Calculated properties

* TaTi2C3 (Immm): GGA-PBE enthalpy of formation -0.87 eV atom⁻¹
* MnNiTi2O6 (R3), sheared by +3.38% between the [11-20] and [0001] axes: mBJ largest atomic spin magnetic moment 4.498 μ_B
* cubic LaAlO3 (Pm-3m), +2% (111) biaxial strain: r2SCAN meta-GGA lowest Γ-point phonon frequency excluding acoustic modes (imaginary reported as negative) 121.2 1/cm
* Lu4Se3S (Pm-3m): PET-OMat-S (machine-learned potential) C11 194.2 GPa, C12 14.32 GPa, C44 -0.83 GPa
* 2H-GaP: DFT-LDA effective mass of electrons 0.17 m₀ [lab value: GaP (F-43m): electron mass = 0.25 m_e (n-type, cyclotron mass, B along [100], pulsed-field cyclotron resonance)]
* 2H-AlN: r2SCAN meta-GGA V/N 10.4 Å3/atom [lab value: volume = 10.43 Å³/atom (diffraction)]
* CaMg2Sb2 (P-3m1): GGA-PBEsol V/N 27.9 Å3/atom [lab value: volume = 28.51 Å³/atom (diffraction)]
* Sb2PCl (P3m1): MACE-MPA-0 (machine-learned potential) (remark: doubtful: it includes the strain energy of another functional's geometry) enthalpy of formation -0.10 eV atom⁻¹